K2IrBr6 (Fm-3m): theory against experiment

Highest zone-center phonon (calculated without LO-TO splitting): calculated: DFT-PBEsol 233.8 cm⁻¹; MACE-MPA-0 (machine-learned potential) 194.8 cm⁻¹; PET-OMat-S (machine-learned potential) 217.3 cm⁻¹ | lab: 233 cm⁻¹ (295 K, infrared spectroscopy)
Lattice constant a: calculated: DFT-r2SCAN 10.3 Å | lab: 10.267 Å (200 K, neutron powder diffraction); 10.312 Å (powder XRD); 10.283 Å (single crystal, 250 K, single-crystal X-ray diffraction)